cubic antiperovskite Ca3SnO, -1.5% equibiaxial strain in (001)
functional: DFT (PBE)
remark: without LO-TO splitting
ω_max(Γ): 307 cm^-1

SnHgSe2, nanosheet
functional: DFT (PBEsol)
hole effective mass (harmonic mean over directions): 0.725 m₀

ScIn3O6 (R32), R32 chemical order, 50% hetero-pairs
functional: TPSS
remark: doubtful: it includes the strain energy of another functional's geometry
energy per atom referenced to the R3 atomic arrangement: 1.312 meV per atom

HgSe2 (Pa-3)
functional: DFT-LDA
DOS near EF (about ±0.4 eV): 0.277 states/eV per atom

CsRbGe2Br6 (P4/mmm)
functional: SevenNet-0 (machine-learned potential)
frequency of the lowest Γ-point optical mode (negative values denote imaginary frequencies): -105.0 cm^-1

Pb3Zn3S5Se (P3m1)
functional: DFT (PBEsol)
formation energy: -0.50 eV/atom

Li2BiNbO6 (R3)
functional: DFT (PBEsol)
remark: doubtful
hole effective mass (harmonic mean over directions): 2.218 m₀

AlB3P4 (P-43m), +4.5% axial strain along [111] at fixed cross-section
functional: DFT (PBE)
hole effective mass (harmonic mean over directions): 0.307 m₀

HfZr2VS8 (P3m1)
functional: TPSS
magnetic moment per atom: 0.08 Bohr magnetons per atom

K6MnTe4 (P63mc), ↑↓↑↓ spin stacking of (0001) planes
functional: DFT (PBEsol)
cell parameter a: 10.84 Å
cell parameter along the c axis: 8.299 Å
theoretical density: 3.148 g cm⁻³
mean nearest-neighbor separation: 3.129 Å
experiment: K6MnTe4 (P63mc): a = 10.911, c = 8.387 Å (diffraction)

Sr3HfTiO7 (I4mm)
functional: PET-OMAD-S (machine-learned potential)
average volume per atom: 13.6 Å3/atom

PbSnHf2O6 (P4/mmm)
functional: DFT (PBEsol)
bulk modulus: 177 GPa

Co3Si2 (P-6m2)
functional: DFT (PBEsol)
calculated band gap: 0.00 eV

SrGaGeH (P3m1)
functional: PET-OMat-S (machine-learned potential)
remark: without LO-TO splitting
ω_max(Γ): 1121 cm^-1

Pb3ZrNb2O9 (P4mm), under uniaxial strain of -0.8% in the [001] direction
functional: DFT (PBE)
DOS near EF (about ±0.4 eV): 0.293 states/eV per atom

lead indium niobate (Amm2), +1% equibiaxial strain in (100)
functional: SevenNet-0 (machine-learned potential)
average volume per atom: 15.5 Å3/atom

CoFe3 (P4/mmm)
functional: revPBE
magnetic moment per atom: 2.33 Bohr magnetons per atom
experiment: Fe0.75Co0.25 (alloy, Im-3m): saturation moment per atom = 2.45 μB (magnetization)

PtNiGe (I-4m2), -2.25% equibiaxial strain in (001)
functional: SevenNet-l3i5 (machine-learned potential)
average volume per atom: 15.4 Å3/atom

Sc2Li2Sn (P4/mbm)
functional: PET-OMat-S (machine-learned potential)
formation energy: -0.19 eV/atom

Hf4CN3 (C2/m), C2/m chemical order, 46% hetero-pairs
functional: r2SCAN meta-GGA
formation energy: -1.84 eV/atom

BaZrSi2 (Amm2)
functional: DFT (PBEsol)
formation energy: -0.42 eV/atom

Li2CuBi (Fm-3m)
functional: PET-OMat-S (machine-learned potential)
average volume per atom: 17.2 Å3/atom

La2NiZnS6 (R-3)
functional: PET-OMAD-S (machine-learned potential)
bulk modulus: 76 GPa

Ba2SrZr3O9 (Cmmm), 20 GPa
functional: PET-MAD-S 1.6 (machine-learned potential)
average volume per atom: 13.2 Å3/atom